Simulation summary

[HSE06] InGaSe2 (space group P42/m): calculated band gap = 2.07 eV
[r2SCAN] cubic PbTiO₃: volume = 12.2 Å³/atom [experiment: PbTiO3 (P4mm): volume = 12.68 Å³/atom (298 K, diffraction)]
[rVV10] monoclinic AsSeI (space group C2/m, no. 12): lowest optical phonon at the zone centre (negative if imaginary) = 49.02 cm⁻¹
[MACE-MPA-0 (machine-learned potential)] CaS2 (space group C2/c): formation energy = -1.33 eV/atom
[HSE06] CaZnPH (space group P63mc): calculated band gap = 1.59 eV
[r2SCAN+D3(BJ)] C8H6BrN3O2 (space group P-1), +1.2% biaxial strain in the (001) plane (remark: doubtful): electron effective mass = 4.98 m_e
[SCAN] hexagonal Y₈Pd (space group P6̄2m, no. 189): density of states within about 0.2 eV of the Fermi level = 1.291 states/eV per atom
[r2SCAN] cubic Zr₆AgSn (space group Pm3̄, no. 200): density = 7.370 g/cm³, mean distance to the nearest neighbour = 2.843 Å, lattice constant a = 5.587 Å, mean distance from the Ag site to its 12 nearest neighbours = 3.114 Å
[LDA] FeTi2Si2 (space group C2/m): volume = 13.4 Å³/atom
[r2SCAN] tetragonal Fe₄Pd₄Pt₅ (space group I4/m, no. 87), lattice parameters set to Fe₄Pd₄Ni₅ values: density of states within about 0.4 eV of the Fermi level = 0.619 states/eV per atom, spin polarisation near the Fermi level = -33.19 %, largest spin moment on one atom = 3.110 μB
[optPBE-vdW] monoclinic AsS₂ (space group C2/m, no. 12), +1% [010] uniaxial strain: volume = 24.5 Å³/atom
[PBEsol] Pd4Ni (space group R-3m), spins ferromagnetic: volume = 13.8 Å³/atom
[PBEsol] K2Al2S3Te (space group C2): volume = 27.5 Å³/atom
[r2SCAN+D3(BJ)] C10H24P2O4 (space group C2/m), +2% uniaxial strain along [001], other dimensions held: energy relative to the unstrained cell = 0.319 meV/atom, uniaxial stress, positive in tension = 0.234 GPa
[r2SCAN] orthorhombic Mg₅Ag₆Cd (space group Immm, no. 71): formation energy = -0.19 eV/atom
[r2SCAN] Y4LuP5 (space group I4/m), +2% biaxial strain in the (001) plane: volume = 23.3 Å³/atom